Calculated properties

[r2SCAN meta-GGA] rhombohedral YGaN2 (#166): theoretical lowest direct bandgap = 2.370 eV
[SCAN] orthorhombic SnSi2O6 (#21): theoretical lowest direct bandgap = 3.859 eV
[GGA-PBEsol] rhombohedral Ga5P4As (#160), +0.8% uniaxial strain along [1-100]: theoretical lowest direct bandgap = 1.202 eV; vs observed: GaP0.8As0.2 (alloy, F-43m): smallest direct gap = 2.44 eV (polycrystal, 1e+17 carriers per cm³, 300 K, electroreflectance)
[LAK] orthorhombic BaPbZr2O6 (#25), +2% biaxial strain in the (001) plane: theoretical lowest direct bandgap = 3.950 eV
[GGA-PBE] InAlO3 (P63/mmc): theoretical lowest direct bandgap = 2.711 eV
[PBEsol0] indium(III) nitride: theoretical lowest direct bandgap = 1.323 eV; vs observed: band gap = 0.7 eV (wurtzite, 298 K, approximate)
[DFT-LDA] orthorhombic SnGe2N4 (#74): theoretical lowest direct bandgap = 0.567 eV
[HSE06@PBE] rhombohedral Zr3Si3N8 (#146), +1.2% biaxial strain in the (0001) plane: theoretical lowest direct bandgap = 3.788 eV
[GGA-PBE] monoclinic hafnium dioxide (#14), +3% biaxial strain in the (100) plane, other dimensions held: theoretical lowest direct bandgap = 4.115 eV; vs observed: unstrained HfO2 (monoclinic, P21/c): smallest direct gap = 5.61 eV (powder, 300 K, diffuse reflectance)
[GGA-PBE] tetragonal lead zirconium oxide (#99), +2.4% biaxial strain in the (100) plane: theoretical lowest direct bandgap = 2.670 eV
[HSE06@PBE] orthorhombic Bi2Se2ICl (#31): theoretical lowest direct bandgap = 2.362 eV
[r2SCAN meta-GGA] Bi3ScSe3Te3, 2D sheet: theoretical lowest direct bandgap = 1.188 eV
[GGA-PBEsol] tetragonal indium orthoniobate (#115): theoretical lowest direct bandgap = 2.334 eV
[SCAN] tetragonal KLaSn2O6 (#121): theoretical lowest direct bandgap = 2.322 eV
[GGA-PBEsol] WPI, 2D sheet, on the lattice of WPBr (remark: doubtful: the gap is so narrow that the bands may be crossed or inverted): theoretical lowest direct bandgap = 0.280 eV
[rSCAN] monoclinic Li2GaAlO4 (#12): theoretical lowest direct bandgap = 5.932 eV
[GW (G0W0 from PBE)] tetragonal InScN2 (#115): theoretical lowest direct bandgap = 2.721 eV
[vdW-DF-cx] hexagonal ZrSiC2 (#186): theoretical lowest direct bandgap = 0.856 eV
[optB88-vdW] orthorhombic Ge2SSe (#31): theoretical lowest direct bandgap = 1.128 eV; vs observed: Ge2SSe (alloy, Pnma): smallest direct gap = 1.38 eV (polarised absorption and photoreflectance)
[HSE06@PBE] rhombohedral Mg2SnGeO6 (#146), +2.25% shear strain between [0001] and [11-20]: theoretical lowest direct bandgap = 4.721 eV
[GW (G0W0 from PBEsol)] monoclinic TaSbO5 (#6), +3.6% uniaxial strain along [010]: theoretical lowest direct bandgap = 2.438 eV
[HSE06@PBE] trigonal Cd2SSe (#156), +0.75% biaxial strain in the (11-20) plane: theoretical lowest direct bandgap = 1.513 eV
[GGA-PBE] BiInBr6, 2D sheet: theoretical lowest direct bandgap = 3.050 eV
[HSE06@PBE] rhombohedral InGaO3 (#161), +2% biaxial strain in the (10-10) plane: theoretical lowest direct bandgap = 3.111 eV; vs observed: unstrained InGaO3 (β-Ga2O3 type, C2/m): band gap = 3.3 eV (approximate)
[HSE06@PBE] Sr2ZrHfO6 (P4/mmm), at 8 GPa: theoretical lowest direct bandgap = 5.716 eV
[HSE06 hybrid DFT] tetragonal LuOBiS2 (#129) (remark: doubtful: the k-points may have missed a band edge, or a crossing of bands): theoretical lowest direct bandgap = 1.222 eV
[HSE06 hybrid DFT] tetragonal dihydrogen monoxide (#102), +3.6% uniaxial strain along [001], other dimensions held: theoretical lowest direct bandgap = 7.512 eV; vs observed: unstrained H2O (ice, P63/mmc): optical gap = 7.4 eV (ultraviolet absorption edge)
[GGA-PBEsol] tetragonal MgZn4O5 (#119): theoretical lowest direct bandgap = 0.994 eV; vs observed: Zn0.8Mg0.2O (alloy, Fm-3m): smallest direct gap = 4.73 eV (film, abstract says band gap)
[GGA-PBE] Zn2HfSnN4 (Pc), -0.75% uniaxial strain along [010]: theoretical lowest direct bandgap = 1.180 eV
[GW (G0W0 from PBE)] BP (F-43m), on the lattice of BAs: theoretical lowest direct bandgap = 4.152 eV; vs observed: BP (F-43m): smallest direct gap = 4.25 eV (film, photo- and electroreflectance)
[r2SCAN+D4] trigonal InGa3TeSe3 (#156), at 6 GPa (remark: doubtful: the gap is so narrow that the bands may be crossed or inverted): theoretical lowest direct bandgap = 0.423 eV
[HSE06@PBE] β-trisilicon tetranitride, started as P63/m: theoretical lowest direct bandgap = 5.961 eV; vs observed: Si3N4 (cubic spinel, Fd-3m): band gap = 4.8 eV (powder, soft X-ray absorption and emission spectroscopy)